Computed values

orthorhombic MgGa2SnN4 in Pmm2, No. 25 by mBJ → theoretical smallest direct gap 1.624 eV
triclinic ZnGeO3 in P-1, No. 2 by HISS → theoretical smallest direct gap 5.298 eV
trigonal HfSi2C3 in P3m1, No. 156 by DFT-HSE06 → theoretical smallest direct gap 1.834 eV, hole mass (harmonic mean over directions) 0.528 m_e
cubic Li3As in Pm-3n, No. 223, at the lattice parameters of Li3P by DFT-HSE06 → theoretical smallest direct gap 1.491 eV
α-GeSe in Pnma, -1.5% biaxial strain in the (001) plane, other dimensions held by DFT-HSE06 → theoretical smallest direct gap 1.309 eV [measured: unstrained GeSe (Pnma): smallest direct gap = 1.15 eV (single crystal, room-temperature absorption)]
orthorhombic ordered Hf0.5Zr0.5O2 in Cmmm, No. 65 by DSH → theoretical smallest direct gap 6.255 eV
IrN2 in P21/c, +2.4% biaxial strain in the (010) plane by DFT-HSE06 → theoretical smallest direct gap 1.628 eV, energy relative to the unstrained cell 30.38 meV/atom, mean in-plane stress, positive in tension 21.43 GPa
rhombohedral Sr2TeBr2 in R-3m, No. 166, +0.75% [0001] uniaxial strain by rev-vdW-DF2 → theoretical smallest direct gap 2.911 eV
tetragonal Li2SrSiS4 in I-42m, No. 121 by HISS → theoretical smallest direct gap 4.241 eV [measured: band gap = 3.94 eV (tetragonal)]
Ba2SrCaS4 in Cmmm by RS-DDH → theoretical smallest direct gap 3.773 eV
rhombohedral RaSrSTe in R3m, No. 160, at the lattice parameters of BaSrSTe by DD-PBE0 → theoretical smallest direct gap 3.276 eV
tetragonal GeO in I4/m, No. 87 by r2SCAN0 → theoretical smallest direct gap 3.439 eV
tetragonal ordered Mg0.75Cd0.125Zn0.125S in P4/mmm, No. 123 by DFT-HSE06 → theoretical smallest direct gap 1.864 eV, hole mass (harmonic mean over directions) 0.398 m_e
triclinic KCaI2Br in P1, No. 1, +3% (001) biaxial strain, out-of-plane dimension fixed by evGW0@r2SCAN → theoretical smallest direct gap 6.461 eV
cubic Na3TaS4 in P-43m, No. 215 by CAM-B3LYP → theoretical smallest direct gap 7.225 eV
Sn2WMoS8 in P3m1 by r2SCANh+SOC → theoretical smallest direct gap 1.076 eV
BiGaF6 in R-3 by DFT-HSE06 → theoretical smallest direct gap 6.654 eV, hole mass (harmonic mean over directions) 1.453 m_e
monoclinic AlIn3GeO8 in Cm, No. 8, at the lattice parameters of AlGa3GeO8 by DFT-HSE06 → theoretical smallest direct gap 3.835 eV
cubic Ba2YAuO6 in Fm-3m, No. 225 by HISS → theoretical smallest direct gap 4.256 eV
monoclinic CaZnP in C2/m, No. 12 by DFT-PBEsol → theoretical smallest direct gap 0.721 eV
rhombohedral ordered TlGaSe1.5Te0.5 in R3m, No. 160 by HSE06+D3(BJ) → theoretical smallest direct gap 0.474 eV, hole mass (harmonic mean over directions) 0.129 m_e
trigonal NaInSe2 in P-3m1, No. 164 by DFT-HSE06 → theoretical smallest direct gap 2.084 eV
orthorhombic RbCsGaF5 in Pmmm, No. 47 by DFT-r2SCAN → theoretical smallest direct gap 6.662 eV
tetragonal ordered Cs0.5Rb0.5HCl2 in I422, No. 97 by PBEsol+D3 → theoretical smallest direct gap 5.426 eV